How well do first-principles methods describe ScNi5 (P6/mmm)?

Lattice constant a
- calculated, r²SCAN: 4.704 Å
- calculated, PBE: 4.747 Å
- calculated, PBEsol: 4.676 Å
- lab: 4.69 Å (diffraction)

Volume
- calculated, PBEsol: 12.32 Å³/atom
- calculated, SevenNet-0 (machine-learned potential): 12.8 Å³/atom
- calculated, MACE-MPA-0 (machine-learned potential): 12.93 Å³/atom
- calculated, CHGNet 0.3.0 (machine-learned potential): 12.78 Å³/atom
- calculated, SevenNet-l3i5 (machine-learned potential): 12.81 Å³/atom
- calculated, RPBE: 13.29 Å³/atom
- calculated, PBE: 12.9 Å³/atom
- calculated, r²SCAN: 12.49 Å³/atom
- calculated, PET-OMat-S (machine-learned potential): 12.77 Å³/atom
- lab: 12.34 Å³/atom (diffraction)

Lattice constant c
- calculated, PBEsol: 3.906 Å
- calculated, r²SCAN: 3.917 Å
- calculated, PBE: 3.964 Å
- lab: 3.887 Å (diffraction)